Simulation summary

Q: What does DFT (r2SCAN) give for GaHfCo2 in P4/mmm (remark: doubtful: the cell and its end members may not have kept one structure)?
A: The energy relative to the composition-weighted average of CoGa and CoHf in their Pm-3m forms is 21.41 meV per atom.

Task: estimate the r2SCAN+D3(BJ)-ATM result for AgLi2Pd3Sc6 in Immm.
Answer: formation enthalpy -0.51 eV atom⁻¹

Task: estimate the PET-OMat-S (machine-learned potential) result for Al8Y3Ba in P3m1.
Answer: C44 50.12 GPa, Voigt-Reuss-Hill Poisson ratio ν_VRH 0.199, aggregate compressional wave velocity VP 5.743 km/s, polycrystalline transverse sound velocity 3.519 km/s and ΘD (elastic) 414.8 K

In experiments on Al (Fm-3m), the volume is 16.60 Å³/atom (diffraction).
Task: estimate the hybrid DFT (HSE06) result for aluminum (Al) in Cmcm.
Answer: mean atomic volume 17.5 Å3/atom

Task: estimate the DFT-PBEsol result for In3GaN3As in P3m1 (remark: without LO-TO splitting).
Answer: highest optical phonon frequency at Γ 581 cm^-1

Task: estimate the DFT (r2SCAN) result for Mo2BaO4 in Cmcm.
Answer: near-Fermi-level density of states (DOS, window half-width ≈ 0.4 eV) 0.297 states/eV per atom and highest Γ-point phonon frequency of the simulation cell 546.0 cm^-1

Task: estimate the hybrid DFT (HSE06) result for AlIn3P2As2 in Amm2 (uniaxial strain ε = +1.5% along [001]).
Answer: calculated E_gap 1.22 eV

Q: What does DFT (r2SCAN) give for LiNaK2SSe in Pmm2 (remark: without LO-TO splitting)?
A: The highest optical phonon frequency at Γ is 303 cm^-1.